Within DFT-LDA, 4H-stannic sulfide (space group P6$_{3}$mc, No. 186) is found to have a V/N of 21.5 Å3/atom.
A Sb$_{\mathrm{Ge}}$ center in a sheet of GeCrTe$_{3}$ (site fraction 1/6) was studied in HSE03, where its calculated HOMO-LUMO gap equals 0.260 eV, its cell spin magnetic moment equals 17 μB and its largest on-site spin moment equals 3.332 μB.
The (11-20) surface plane of trigonal ordered CdS$_{0.5}$Se$_{0.5}$ (space group P3m1, No. 156) (t$_{film}$ = 6.4 Å) was studied in DFT (PBE), where its CBM depth below vacuum equals 4.11 eV.
Within WC, orthorhombic ordered MgS$_{0.5}$Te$_{0.5}$ (space group Pmn2$_{1}$, No. 31) (remark: doubtful: it includes the strain energy of another functional's geometry) is found to have a heat of formation of -1.10 eV per atom.
Within DFT (PBEsol), the (001) surface plane of alpha-zirconium monosilicide (space group Pnma, No. 62) (t$_{film}$ = 10.6 Å) is found to have a mean nearest-neighbour distance of 2.561 Å, a film thickness t from the outermost nuclear positions of 9.456 Å and a shortest interatomic distance of 2.409 Å.
In the lab, undoped Cu3TaSe4 (P-43m) shows a band gap of 2.36 eV (powder, optical measurement). A neutral Se vacancy in sulvanite-type Cu3TaSe4 (space group P-43m) (32-atom cell) was studied in HSEsol, where its calculated maximum gap around the Fermi energy equals 2.201 eV and its calculated HOMO-LUMO gap equals 2.201 eV.
The (100) surface plane of tetragonal YIrCoSi$_{2}$ (space group I-4m2, No. 119) (t$_{film}$ = 9.9 Å) was studied in DFT (PBEsol), where its vacuum work function equals 4.39 eV.
Within MACE-MPA-0+D3(BJ) (machine-learned potential), cubic ordered Al$_{0.75}$Ga$_{0.25}$P (space group P-43m, No. 215) is found to have a V/N of 20.2 Å3/atom.